DFT results

compound & symmetry & functional & remark & volume [Å³/atom] & observed \\
\hline
NaCu₃ZrTe₂S₂ & Cmm2, no. 35 & HSE06 & - & 24.2 & - \\
Cs₂CdSbH & P2₁/m, no. 11 & PET-OMat-S (machine-learned potential) & - & 40.5 & - \\
La₂AuGe & P4/mmm, no. 123 & r²SCAN & - & 26.7 & - \\
CsRb2CdF5 & Immm & SevenNet-l3i5 (machine-learned potential) & - & 22.1 & - \\
Cs2Pt3Te4 & Fmmm & PET-OMAD-S+D3(BJ) (machine-learned potential) & doubtful: it relaxed to a cell whose proportions differ from the given one's by over 8% & 29.5 & - \\
Cs₂TlSb & P2₁/m, no. 11 & PBEsol & - & 47.5 & - \\
Ag₃VSe₄ & P4̄3m, no. 215 & rSCAN & - & 29.3 & - \\
NaCl-type tin monoselenide & - & r²SCAN & - & 27.1 & volume = 27.27 Å³/atom (diffraction) \\
α-PbO2-type tin dioxide & - & PBEsol & - & 12.0 & SnO2 (P42/mnm): volume = 11.92 Å³/atom (diffraction) \\
Sr4Li4CuAg3O8 & Pm & r²SCAN & - & 15.0 & - \\
Pr₂Fe₂O₃Se₂ & I4/mmm, no. 139 & r²SCAN & - & 16.8 & - \\
Cs2AsPS6 & Imm2 & PET-MAD-S 1.6 (machine-learned potential) & - & 31.6 & - \\
ordered Ga₀.₂Al₀.₈As & I4̄m2, no. 119 & PET-OMAD-S (machine-learned potential) & - & 22.9 & - \\
InSbSe3 & P3m1 & r²SCAN+D3(BJ) & - & 26.4 & - \\
TaIrO₄ & C2/m, no. 12 & PBEsol & - & 13.1 & - \\
YTiCu₆ & Pmm2, no. 25 & HSE06 & - & 14.7 & - \\